La2MnCoGe2 in P-4m2
functional: BLYP
remark: doubtful
calculated band-gap energy: 0.0 eV

wurtzite GaP in P63mc
functional: GLLB-SC
calculated band-gap energy: 2.1 eV
experimental value: GaP (P63mc): band gap = 2.19 eV (nanostructure, film, 10 K, photoluminescence excitation)

La2Pt4AlGeSi2 in P4mm, 1 + 1 superlattice
functional: MS2
calculated band-gap energy: 0.0 eV

GaN in P63/mmc
functional: HSE06@PBE
calculated band-gap energy: 2.2 eV
experimental value: GaN (phase not stated): band gap = 3.4 eV (direct, approximate)

InScSTe2, sheet
functional: LDA (VWN)
calculated band-gap energy: 0.2 eV

Ti4Al2BiSb in Pmm2, 2 + 2 superlattice
functional: SCAN
calculated band-gap energy: 0.0 eV

ordered Hg0.5Mg0.5Se in P63mc
functional: HSE06@PBE
calculated band-gap energy: 1.1 eV

RbAgY2F8 in P21/m, 2 + 2 superlattice
functional: HSE06@PBE
calculated band-gap energy: 4.9 eV

fcc Ir
functional: rSCAN
calculated band-gap energy: 0.0 eV
experimental value: band gap = 0 eV (a metal, no gap)

Hf2N in P42/mnm
functional: PBE
calculated band-gap energy: 0.0 eV

SiGeN2O in Cm, 2 + 2 superlattice
functional: LDA
calculated band-gap energy: 3.5 eV

AgCuSn in I4/mmm
functional: PBEsol
calculated band-gap energy: 0.0 eV

ordered InTe0.5Se0.5, sheet, two layers, parallel, Se over Te
functional: PBE+D3(BJ)
calculated band-gap energy: 0.9 eV

ScNbO4 in Cmmm
functional: r2SCAN
calculated band-gap energy: 2.6 eV
experimental value: ScNbO4 (monoclinic wolframite-type, P2/c): band gap = 4.8 eV (powder, UV-vis diffuse reflectance)

Li2CuGe in F-43m
functional: r2SCAN
calculated band-gap energy: 0.0 eV

ordered GeS0.5Te0.5 in Pmc21
functional: HSE06@PBE
calculated band-gap energy: 1.3 eV

BiSbTe3, sheet, two layers, turned 180°, Te over Te
functional: PBEsol+D3(BJ)
calculated band-gap energy: 0.6 eV

FeB in Pnma
functional: r2SCAN
calculated band-gap energy: 0.0 eV
experimental value: band gap = 0 eV (a metal, no gap)

MgCdSi2As4 in I-4
functional: HSE06@PBE
calculated band-gap energy: 1.8 eV

CdZnSeTe in R3m
functional: HSE06
calculated band-gap energy: 1.5 eV

VSSe, sheet, two layers, parallel, Se over S
functional: revPBE
calculated band-gap energy: 0.0 eV

EuCd2SbAs in P-3m1, 2 + 2 superlattice
functional: PBE
calculated band-gap energy: 0.0 eV

antifluorite Mg2Ge
functional: HSE06
calculated band-gap energy: 0.5 eV
experimental value: band gap = 0.54 eV (polycrystal)

HfSe2, sheet, two layers, parallel, Se over Hf
functional: PBE0@PBE
calculated band-gap energy: 1.8 eV